DFT results

formula & symmetry & theory & remark & atomic volume [Å³/atom] & expt. \\
\hline
GeSnBr4 & P4/nmm & rVV10 & - & 38.2 & - \\
ordered Mg0.5Zn0.5WO4 & #3 & MACE-MPA-0 (machine-learned potential) & - & 11.6 & - \\
MnFe3 & #221 & DFT (PBEsol) & doubtful & 10.0 & - \\
antiperovskite Sc3BIn & - & revTPSS & - & 20.3 & volume 18.96 Å³/atom (diffraction) \\